DFT results

At the r2SCANh level, Hg₈Zn₃FeTe₁₂ (mercury zinc iron telluride) (P1) shows a theoretical band-gap energy of 0.84 eV.

At the r2SCAN+rVV10 level, Tb2Pt3Ge5 (Cmc21) (remark: 4f levels left out) shows a theoretical band-gap energy of 0.00 eV.

At the r2SCANh level, BaRh2B2 (I4/mmm) shows a theoretical band-gap energy of 0.00 eV.

According to DFT (r2SCAN), Ca₃Al₂O₆ (calcium aluminum oxide) (R-3m) has a theoretical band-gap energy of 3.79 eV.

According to r2SCAN+rVV10, Cu₃TaTe₄ (copper tantalum telluride) (P-43m) has a theoretical band-gap energy of 0.12 eV.

At the DD-r2SCANH with spin-orbit coupling level, Lu₂Zr₂O₇ (lutetium zirconium oxide) (C2/m) shows a theoretical band-gap energy of 7.02 eV.

According to DD-RSH-CAM with spin-orbit coupling, CuPt-ordered AlGaAs₂ (R3m) has a theoretical band-gap energy of 1.88 eV.

At the hybrid DFT (HSE06) level, InAl₂P₃ (indium aluminum phosphide) (Imm2) shows a theoretical band-gap energy of 2.21 eV.

According to hybrid DFT (HSE06), SbAs₃Se₆ (P2₁/m) has a theoretical band-gap energy of 0.94 eV.

At the TASK level, MgCu₂SiSe₄ (Pmn2₁) shows a theoretical band-gap energy of 2.15 eV.

Measurements on TiO2 (anatase, I41/amd) find a band gap of 3.2 eV. According to hybrid DFT (HSE06), hollandite TiO₂ has a theoretical band-gap energy of 4.24 eV.

At the hybrid DFT (HSE06) level, Sr₂₄MnIr₇O₄₈ (strontium manganese iridium oxide) (P-1) shows a theoretical band-gap energy of 0.40 eV.

At the DFT (r2SCAN) level, Sr3In3Ga2 (Cmcm) shows a theoretical band-gap energy of 0.00 eV.

At the hybrid DFT (HSE06) level, K₂SnBr₆ (potassium tin bromide) (P2₁/c) shows a theoretical band-gap energy of 2.82 eV.

Experiment gives GaAl3N4 (alloy, P63mc) a band gap of 5.2 eV (film, doped, 295 K, photoluminescence). According to hybrid DFT (HSE06), GaAl₃N₄ (gallium aluminum nitride) (Pm) has a theoretical band-gap energy of 4.96 eV.

According to hybrid DFT (HSE06), LaSnO (lanthanum tin oxide) (P4/nmm) has a theoretical band-gap energy of 0.00 eV.

At the hybrid DFT (HSE06) level, InCdPS (R3m) shows a theoretical band-gap energy of 1.58 eV.

At the hybrid DFT (HSE06) level, CuCdGaS₃ (copper cadmium gallium sulfide) (C222₁) shows a theoretical band-gap energy of 1.93 eV.

According to r2SCANh, YBi16Sc15O48 (R3) has a theoretical band-gap energy of 4.24 eV.

At the hybrid DFT (HSE06) level, Y₄Mo₄O₁₁ (yttrium molybdenum oxide) (Pbam) shows a theoretical band-gap energy of 0.73 eV.

According to B3LYP, Sr₂Ge (strontium germanide) (Fm-3m) (non-spin-polarized) has a theoretical band-gap energy of 1.30 eV.

At the hybrid DFT (HSE06) level, LiGeAsTe (Pca21) shows a theoretical band-gap energy of 1.56 eV.

At the hybrid DFT (HSE06) level, Tl₂MoO₄ (thallium molybdenum oxide) (C2) shows a theoretical band-gap energy of 4.13 eV.

At the hybrid DFT (HSE06) level, AlZn₂O₂N (Pca2₁) shows a theoretical band-gap energy of 3.11 eV.